Simulation summary

FeB-type hafnium monosilicide (110) surface, slab: large by r2SCAN meta-GGA → H adsorption energy (r2SCAN) -0.44 eV
In₂AlSb₃ in I4̄m2 by r2SCAN meta-GGA → shear modulus μ 25 GPa, Young's modulus E 65 GPa
Al₂TeSe₂ in Cc by r2SCAN meta-GGA → formation energy -0.82 eV atom⁻¹
PdIn₁₆Ge₁₆Te₄₇ in Cm by r2SCAN+rVV10 → formation energy -0.25 eV atom⁻¹
CaNi₃Zn₂ in Cmmm by r2SCAN meta-GGA → atomic volume 14.5 Å3/atom
Al₄Si₂O₈(OH)F₃ in Pc by r2SCAN meta-GGA → formation energy -3.20 eV atom⁻¹
Sc2Fe3Ru in P63/mmc, neutral Fe vacancy by r2SCAN+rVV10 → ΔM_tot per vacancy -1.35 Bohr magnetons
Ag2HgGeTe3S in Cm, (20-1) surface by r2SCAN+rVV10 → surface energy σ 0.41 J m-2
Sc6In2N in Fm-3m by DFT (PBEsol) → magnetic moment per atom 0.00 μB/atom
AlB2-type tantalum diboride by r2SCAN meta-GGA → crystallographic density Dx 12.30 g cm⁻³, energy relative to the most stable decomposition products 66 meV/atom, cohesion energy 7.42 eV atom⁻¹, D(EF) 0.32 per eV per atom [observed: density 12.58 g/cm³, cohesive energy 7.37 eV per atom (hexagonal, atomization energy from thermochemical data at 298 K)]
Ag₁₆Hg₈CrSn₇Se₈S₂₄ in Cm by r2SCAN+rVV10 → formation energy -0.28 eV atom⁻¹
indium monosulfide (InS) in P6₃/mmc by r2SCAN+rVV10 → magnetic moment per atom 0.00 μB/atom
BaCr₂O₄ in Pmmn by r2SCAN meta-GGA → atomic volume 13.4 Å3/atom [observed: volume 13.37 Å³/atom (diffraction)]
Sc₃IrO₆ in R3̄ by r2SCAN, over all directions → conduction-band effective mass 3.85 m₀
TlPaO₃ in Pm3̄m by r2SCAN (on a learned potential's structures, which DFT didn't relax again where its forces were small, with any size correction from that potential's own relaxations) → lowest energy barrier for long-range migration of interstitial Cu 1.192 eV
AlB2-type calcium disilicide (101̄1) surface by r2SCAN meta-GGA → surface energy σ 0.47 J m-2
calcium carbide (CaC₂) in I4/mmm by r2SCAN+rVV10 → magnetic moment per atom 0.00 μB/atom
Ta₄Pd in Fmmm by r2SCAN meta-GGA → bulk elastic modulus 206 GPa
TaNi₃Ir₄ (116) surface in I4/mmm by r2SCAN meta-GGA → surface energy σ 2.52 J m-2
Ag₂ZnIn₂S₅ in Cm, Pᵢ center by r2SCAN, against HSE06's band edges → donor level below the CBM 0.37 eV, acceptor level above the VBM 1.02 eV, depth of the deepest CTL from the closest band edge 0.37 eV
Ca₈La₈Co₇PdNb₈O₄₈ in P1 by r2SCAN+U → crystallographic density Dx 5.74 g cm⁻³, energy relative to the most stable decomposition products 21 meV/atom
Nb₃Mo₇ (312̄) surface in C2/m by r2SCAN meta-GGA (remark: on (31−2), next to Mo and Nb) → activation barrier Ea for N₂(ads) dissociation calculated with the r2SCAN functional 0.88 eV, N₂ dissociated-state energy with the fragments next to each other (r2SCAN meta-GGA) -4.17 eV, ETS for N₂ dissociation in r2SCAN -1.417 eV
γ-boron by HSE06 hybrid DFT → theoretical smallest valence-to-conduction band separation at the same k-point 2.38 eV [observed: band gap 2.1 eV (near-infrared and optical absorption edge)]
Pb₁₅Zr₁₆MoO₄₈ in P1 by r2SCAN meta-GGA (remark: the magnetic order is undecided) → magnetic moment per atom 0.05 μB/atom
iron monoaluminide (FeAl) in P4/mmm, transition: Néel by r2SCAN disordered spins → mean-field estimate of T_N from the spin-disordered state 1670 K
InSe₃ in P1 by r2SCAN+rVV10 → bulk elastic modulus 20 GPa
SrCaF₄ in P4/mmm by HSE06's gap, shifted by Allen-Heine-Cardona theory (PBEsol) and a learned potential's expansion (of a structure that only it relaxed) → theoretical band gap at 300 K 8.08 eV
AgAsS in Pnma by r2SCAN meta-GGA → atomic volume 23.4 Å3/atom
TaRh in P4/mmm by r2SCAN meta-GGA → magnetic moment per atom 0.00 μB/atom
SrCa₃O₄ in Pm3̄m by r2SCAN+rVV10 → bulk elastic modulus 113 GPa
Ag₃Hg₂In₃Te₈ in P4̄ by r2SCAN+rVV10 → Young's modulus E 36 GPa
TaNi₉Sb₂ in Pmmn by r2SCAN meta-GGA → shear modulus μ 64 GPa, Young's modulus E 174 GPa